OsO2F3 (P21/c): theory against experiment

Volume
- calculated, r²SCAN+rVV10: 12.93 Å³/atom
- experiment: 13.59 Å³/atom (133 K, diffraction)